- Pt$_{2}$SrCaO$_{6}$ [No. 187]: MACE-MPA-0 (machine-learned potential) formation energy from the elements -1.51 eV per atom
- MoW$_{3}$Se$_{8}$ [No. 25], +1.2% strain applied along the [010] axis: PBE+D3(BJ) lattice parameter a 3.277 angstrom, unit cell dimension b 12.93 angstrom, c lattice constant 5.676 angstrom, mass density 8.834 g cm⁻³, mean NN distance 2.533 angstrom, shortest W–neighbor distance in the first coordination shell 2.529 angstrom
- B2AlP2As [P3m1]: DFT-PBE (remark: without LO-TO splitting) highest phonon wavenumber at q = 0 (without LO–TO splitting) 739 cm^-1
- α-trisilicon tetranitride: DFT-PBEsol cell volume per atom 10.5 Å^3/atom [lab value: volume = 10.49 Å³/atom (diffraction)]
- Zn$_{2}$CaSi$_{2}$ [No. 129]: DFT-PBEsol cell volume per atom 17.6 Å^3/atom
- diindium pentatelluride [No. 87]: PET-OMat-S+D3(BJ) (machine-learned potential) (remark: without LO-TO splitting) highest phonon wavenumber at q = 0 (without LO–TO splitting) 187 cm^-1
- W$_{2}$AlCuO$_{8}$ [No. 15]: DFT-PBE computed minimum vertical band gap 1.089 eV
- CoTi$_{2}$La$_{3}$O$_{9}$ [No. 123], P = 16 GPa: DFT-r2SCAN computed E$_{g}$ 0.00 eV
- diindium trisulfide [No. 166], -1% strain applied along the [1$\bar{1}$00] axis: HSE06@PBE computed E$_{g}$ 1.19 eV [lab value: unstrained In2S3 (β, I41/amd): band gap = 2.0 eV (direct)]
- HfMoO4 [Pc]: MACE-MPA-0 (machine-learned potential) lowest optical phonon frequency at Γ (imaginary shown as negative) 100.5 cm^-1
- B2 FeCo [No. 221]: DFT-r2SCAN average DOS within approximately ±0.2 eV of the Fermi level 0.319 states/eV per atom, mean magnitude of the group velocity on the Fermi surface 7.028 10⁵ m/s, spin polarization P close to the Fermi level -18.71 %, largest local magnetic moment (spin contribution) 3.079 Bohr magnetons [lab value: ordered moment = 2.8 μB (for Fe, ordered alloy, approximate, neutron diffraction and magnetization)]
- Sn$_{2}$PbSrO$_{6}$ [No. 25]: MACE-MPA-0 (machine-learned potential) B$_{0}$ 119 GPa
- Fe$_{2}$PBr [No. 166], P = 3 GPa: DFT-PBEsol mean magnitude of the group velocity on the Fermi surface 1.581 10⁵ m/s, largest local magnetic moment (spin contribution) 0.992 Bohr magnetons
- PbSiCl$_{6}$ [No. 5], +1.2% strain applied along the [100] axis: HSE06@PBE computed minimum vertical band gap 4.785 eV
- Mo4Re2Fe7 [R-3m]: DFT-PBE formation energy from the elements -0.03 eV per atom
- AlGaB$_{2}$As$_{4}$ [No. 25]: PBE+rVV10L (remark: doubtful) hole effective mass (harmonic mean over directions) 0.653 m_e
- Si$_{4}$GeSn$_{3}$ [No. 8], (001) biaxial strain, ε = -3%: DFT-PBEsol average DOS within approximately ±0.2 eV of the Fermi level 0.189 states/eV per atom, strain-induced change in total energy 14.94 meV per atom, mean in-plane stress (negative in compression) -3.208 GPa
- tungsten triselenide [No. 14]: DFT-PBEsol cell volume per atom 22.5 Å^3/atom
- Ni$_{2}$Pt$_{2}$Co$_{2}$RuMn [No. 123]: MACE-MPA-0 (machine-learned potential) cell volume per atom 13.1 Å^3/atom
- RuCaO$_{2}$Te [No. 123]: WC (remark: doubtful) magnetic moment 0.00 μB/atom
- AlInO$_{3}$ [No. 161], (10$\bar{1}$0) biaxial strain, ε = +1%: DFT (LDA) computed minimum vertical band gap 2.129 eV
- AlScN$_{2}$ [No. 156], +1.2% strain applied along the [11$\bar{2}$0] axis: DFT (LDA) average electronic part of the relative permittivity 5.950
- V$_{4}$Cu$_{3}$BaO$_{12}$ [No. 148]: PBE+U magnetic moment 0.05 μB/atom
- Zr$_{5}$CN$_{4}$ [No. 12], (001) biaxial strain, ε = +3%: LAK cell volume per atom 13.1 Å^3/atom
- ZnHg$_{2}$S$_{2}$Se [No. 156]: DFT-HSE06 computed minimum vertical band gap 0.444 eV
- AlInMg$_{3}$O$_{6}$ [No. 160]: DFT-PBEsol cell volume per atom 11.9 Å^3/atom
- MnPbO4 [Cmmm], on the lattice of MnSnO4: DFT-PBE mean NN distance 1.909 angstrom, ⟨d$_{NN}$⟩ (Pb site, 6-fold coordination) 2.115 angstrom
- K2NiF4-type potassium tetrafluorocobaltate(II): DFT-r2SCAN average DOS within approximately ±0.2 eV of the Fermi level 0.567 states/eV per atom, spin polarization P close to the Fermi level -100 %, largest local magnetic moment (spin contribution) 2.682 Bohr magnetons
- Be$_{2}$Na$_{2}$O$_{3}$ [No. 14]: DFT-r2SCAN computed minimum vertical band gap 5.170 eV
- cubic gallium monoarsenide, (110) biaxial strain, ε = +1.2%: DFT-PBE mass density 4.968 g cm⁻³, mean NN distance 2.497 angstrom, shortest As–neighbor distance in the first coordination shell 2.497 angstrom, maximum first-shell bond length around arsenic 2.511 angstrom, (110) out-of-plane strain -0.555 % [lab value: unstrained GaAs (zincblende, F-43m): density = 5.316 g/cm³ (300 K)]
- Al$_{3}$Mn$_{6}$ZrAs$_{3}$ [No. 187], (0001) biaxial strain, ε = +1.5%: DFT-PBEsol (0001) out-of-plane strain -0.521 %
- Ga$_{3}$Ir$_{2}$La$_{2}$Sb$_{3}$ [No. 8]: rSCAN average DOS within approximately ±0.2 eV of the Fermi level 0.321 states/eV per atom